DFT results

Fe1 P1 S3, sheet by HSEsol → magnetization M 0.80 μB per atom
MnB2 (manganese boride) in #191, under biaxial strain of +1.6% in the (0001) plane by LDA → magnetization M 0.00 μB per atom [experimental value: unstrained MnB2 (AlB2 type, P6/mmm): saturation moment per atom 0.0833 μB (bulk magnetic measurements)]
Al4 S2 Se1 Te1 in #156, [11-20] axis strained uniaxially by +2% by LDA (remark: doubtful: the gap is so narrow that the bands may be inverted) → electron band mass 0.59 m_0
cubic BaTiO3, under biaxial strain of +0.8% in the (001) plane by LDA → theoretical direct gap Eg,dir 1.767 eV [experimental value: unstrained BaTiO3 (Pm-3m): band gap 3.41 eV (thermal gap from high-temperature equilibrium conductivity (above 600 C), conductivity minimum vs PO2)]
NbVWSe8 (niobium vanadium tungsten selenide) in #8 by r2SCAN (remark: doubtful: it includes the strain energy of another functional's geometry) → ΔEf -0.30 eV atom⁻¹
C1 N2 Nb1 Ti2 in #38, under biaxial strain of -0.5% in the (100) plane by PET-OMAD-S (machine-learned potential) → strain energy per atom 0.924 meV per atom, mean biaxial stress (tension positive) -3.086 GPa
Al3 As2 Sb1 in #156, in the unit cell of Ga3As2Sb by PBE → elastic tensor component C33 120.0 GPa, elastic tensor component C44 30.88 GPa, ν_VRH 0.250, polycrystalline longitudinal sound velocity 5.266 km s⁻¹, speed of sound (shear waves, polycrystal) 3.040 km s⁻¹, elastic Debye temperature θD 339.9 K
V2Se5 (vanadium selenide) in #59 by PBEsol → volume per atom 24.8 A^3/atom
C5 Si1 in #156 by Tersoff (force field) (remark: doubtful: it relaxed to a cell whose proportions differ from the given one's by over 8%) → volume per atom 8.4 A^3/atom
tetragonal HfO2, under biaxial strain of -1.2% in the (001) plane by PET-MAD-S 1.6+D3(BJ) (machine-learned potential) → volume per atom 10.8 A^3/atom [experimental value: unstrained HfO2 (P21/c): volume 11.53 Å³/atom (diffraction)]
Ga2 In1 Sb3 Te9, sheet by PBEsol → ΔEf -0.12 eV atom⁻¹
beta′-AgZn in #221, strained +2.25% in shear between [001] and [110] by PBEsol → theoretical energy band gap 0.00 eV [experimental value: unstrained AgZn (phase not stated): band gap 0 eV (metallic, no gap)]
Al2 Ga1 In1 N8 Sc4 in #10 by PBEsol → electron band mass 0.26 m_0
Y2TaNbO8 in C2 by PBE → volume per atom 12.6 A^3/atom
Mg7MnAs4 (magnesium manganese arsenide) in #111 by r2SCAN+rVV10 → magnetization M 0.27 μB per atom
ordered InTe0.5S0.5 in #69, under uniaxial strain of +1.6% in the [001] direction, other dimensions fixed by PBEsol → strain energy per atom 0.508 meV per atom, uniaxial stress σ (positive in tension) 0.590 GPa
FeAsS in P21/c, -3% biaxial strain in the (100) plane by LDA (remark: doubtful) → electron band mass 2.33 m_0
C1 Ge2 Pb1 Si2 in #156 by PBE → density of states within about 0.4 eV of the Fermi energy 0.220 states/eV per atom
C2 Si1 Ti1 in #186, under biaxial strain of +1% in the (0001) plane by PET-OMAD-S (machine-learned potential) → strain energy per atom 2.292 meV per atom, mean biaxial stress (tension positive) 3.066 GPa
ordered W0.5Mo0.5Al5 in #149, at 8 gigapascals by r2SCAN → density of states within about 0.4 eV of the Fermi energy 0.166 states/eV per atom
intermetallic OsCo in #221 by PW91 → magnetization M 0.71 μB per atom
Cu2GeTe3 in Cc by PBEsol → crystallographic density Dx 6.158 g/cm3, average nearest-neighbor distance 2.541 angstrom, lattice parameter a 7.257 angstrom, lattice constant b 12.59 angstrom, c lattice constant 7.293 angstrom, β angle of the conventional unit cell 109.4 degrees [experimental value: Cu2GeTe3 (diamond type): density 6.11 g/cm³ (calculated from lattice constant, X-ray)]
CsCl-type HfCo by r2SCAN → magnetization M 0.49 μB per atom
intermetallic PtCu6 in #166, under biaxial strain of -2% in the (0001) plane by WC → density of states within about 0.2 eV of the Fermi energy 0.326 states/eV per atom
rocksalt AgBr in #225, NaCl-type starting structure by r2SCAN → polycrystalline longitudinal sound velocity 3.024 km s⁻¹, speed of sound (shear waves, polycrystal) 1.253 km s⁻¹, elastic Debye temperature θD 145.9 K [experimental value: longitudinal speed of sound 2.9 km/s, Debye temperature 144 K]
TiWIrCu in P4mm by PET-OMat-S (machine-learned potential) → ΔEf -0.09 eV atom⁻¹
Br1 Cs1 Ge1 I2 in #47, (001) plane strained biaxially by +2%, remaining dimensions unchanged by r2SCAN → direction-averaged hole mass mh (harmonic mean) 0.379 m_0, strain energy per atom 4.544 meV per atom, mean biaxial stress (tension positive) 0.911 GPa
Al2SbAs in R3m, -0.8% biaxial strain in the (0001) plane by PBE → lattice parameter a 4.197 angstrom, c lattice constant 20.85 angstrom, crystallographic density Dx 3.926 g/cm3, average nearest-neighbor distance 2.535 angstrom, minimum first-shell distance around Al 2.487 angstrom, first-shell Al bond distance (max.) 2.688 angstrom
AlB2-type VB2 in #191, under biaxial strain of -1% in the (0001) plane by MACE-MPA-0 (machine-learned potential) → softest optical mode frequency at q = 0 (negative if unstable) 446.3 cm⁻¹
ordered In0.5Ga0.5As in #156 by PBEsol → lattice parameter a 4.139 angstrom, c lattice constant 20.56 angstrom, crystallographic density Dx 5.461 g/cm3, average nearest-neighbor distance 2.512 angstrom, minimum nearest-neighbour distance for Ga 2.457 angstrom
Sc3In3GaN7 (scandium indium gallium nitride) in #160 by PET-OMAD-S (machine-learned potential) → softest optical mode frequency at q = 0 (negative if unstable) 65.77 cm⁻¹
intermetallic TiCu in #51 by PBE → crystallographic density Dx 6.434 g/cm3, average nearest-neighbor distance 2.642 angstrom, lattice parameter a 4.424 angstrom, lattice constant b 2.751 angstrom, c lattice constant 4.725 angstrom, average nearest-neighbor distance at the 12-coordinate Cu site 2.722 angstrom [experimental value: TiCu (amorphous): density 6.25 g/cm³]